Computed values

Task: estimate the r2SCAN result for intermetallic La₂PtNi₃ (R3̄m) (same cell size and shape as Ca₂PtNi₃).
Answer: elastic stiffness c33 242.1 GPa, elastic stiffness c44 49.81 GPa, polycrystalline Poisson's ratio ν (Hill average) 0.360, longitudinal sound velocity vl (polycrystalline) 4.657 km s⁻¹, polycrystalline shear wave velocity 2.176 km s⁻¹ and Debye temperature ΘD from the average sound velocity 290.0 K

Q: What does PBEsol give for intermetallic CoPt (P3̄m1)?
A: The V/N is 13 Å3/atom.
Experimentally, CoPt (P4/mmm) has a volume of 13.34 Å³/atom (diffraction).